| compound | space group | case | method | remark | calculated Eg [eV] | expt. |
|---|---|---|---|---|---|---|
| ReNbS₄ | - | 2D sheet, +1.6% biaxial strain in its plane | HSE06@PBE | - | 1.40 | - |
| monoclinic Al₄S₃Se₃ | P2/m, no. 10 | - | PBE0@PBE | - | 1.96 | - |
| triclinic MgH₄As₂O₈ | P-1, no. 2 | - | DFT (PBEsol) | - | 3.43 | - |
| VW | Cmmm | -1% biaxial strain in the (001) plane | DFT (PBE) | - | 0.00 | - |
| orthorhombic AlGa₂P₃ | Imm2, no. 44 | - | DFT (PBE) | - | 1.68 | - |
| monoclinic NiNbGe₂Si₂ | C2, no. 5 | at 5 GPa | r2SCAN meta-GGA | - | 0.00 | - |
| monoclinic Sn₅Ge₃Pb₂ | Cm, no. 8 | - | DFT (PBE) | - | 0.00 | - |
| rhombohedral ZnMg₃O₄ | R-3m, no. 166 | - | HSE06+D3(BJ) | - | 5.14 | - |
| NaLuTi2O6 | Amm2 | - | PBEsol+U | - | 2.68 | - |
| matlockite-type SrFCl | P4/nmm, no. 129 | +2.4% biaxial strain in the (001) plane | GW (G0W0 from PBE) | - | 8.77 | - |
| ThCr2Si2-type BaPd2As2 | I4/mmm | on the lattice of CaPd2As2 | DFT (PBEsol) | - | 0.00 | unstrained BaPd2As2 (I4/mmm): band gap 0 eV (a metal, no gap) |
| hexagonal ReMoS₂Se₂ | P-6m2, no. 187 | +0.5% uniaxial strain along [1-100] | optB88-vdW | - | 0.00 | - |
| rock salt SrO | Fm-3m, no. 225 | at 6 GPa | GW (G0W0 from PBE) | - | 4.91 | SrO (Fm-3m) at ambient pressure: band gap 5.8 eV |
| tetragonal GaSc₅Y₂N₈ | P4/mmm, no. 123 | +1% biaxial strain in the (001) plane | revPBE | doubtful: the gap is so narrow that the bands may be crossed or inverted | 0.14 | - |
| Rb2Pd3Te4 | Fddd | - | DFT (PBE) | - | 0.51 | - |
| trigonal Bi₂LaLi₃ | P-3m1, no. 164 | -2% biaxial strain in the (0001) plane | RPBE | - | 0.20 | - |
| cubic AgTi₃ | Pm-3m, no. 221 | +1% biaxial strain in the (001) plane | r2SCAN meta-GGA | - | 0.00 | - |
| tetragonal Nb₃TaC₂N₂ | I4/mmm, no. 139 | -0.5% biaxial strain in the (001) plane | SCAN | - | 0.00 | - |
| tetragonal AlKTe₂ | I4/mcm, no. 140 | +2% biaxial strain in the (001) plane | WC | - | 1.68 | - |
| ScInAl2N4 | I-4 | - | HSE06 hybrid DFT | - | 3.79 | - |
| monoclinic Rh₆ScC₂S₂ | Pm, no. 6 | +3% biaxial strain in the (100) plane, other dimensions held | PW91 | - | 0.00 | - |
| tetragonal ZrPbTe₃ | P4mm, no. 99 | - | HSE06@PBE | - | 0.70 | - |
| tetragonal BiKF₆ | P4₂/mcm, no. 132 | at 8 GPa | r2SCAN meta-GGA | - | 3.67 | - |
| rhombohedral LiNaClI | R3m, no. 160 | at 2 GPa | DFT (PBE) | - | 3.38 | - |
| orthorhombic AlB₃N₄ | Pmm2, no. 25 | - | DFT-LDA | - | 3.04 | - |
| antifluorite Li₂Te | - | -1.5% uniaxial strain along [001] | DFT (PBEsol) | - | 2.21 | - |
| monoclinic MnCrP₂S₆ | C2, no. 5 | +1.5% biaxial strain in the (001) plane, other dimensions held | DFT-LDA | - | 0.00 | - |
| cubic CrMgO₃ | Pm-3m, no. 221 | on the lattice of MgVO3 | r2SCAN meta-GGA | - | 0.00 | - |
| trigonal ZnHgSeTe | P3m1, no. 156 | on the lattice of CdZnSeTe | PBEsol+U+SOC | - | 0.00 | - |
| TlMnF3 | Pm-3m | - | r2SCAN meta-GGA | - | 2.65 | - |
| rutile SnO2 | P42/mnm | +3% biaxial strain in the (001) plane | DFT (PBE) | - | 0.59 | unstrained SnO2 (rutile, P42/mnm): band gap 3.8 eV (powder, UV-vis-NIR diffuse reflectance) |
| BaCaFeH6 | F-43m | - | GW (G0W0 from PBE) | - | 2.20 | - |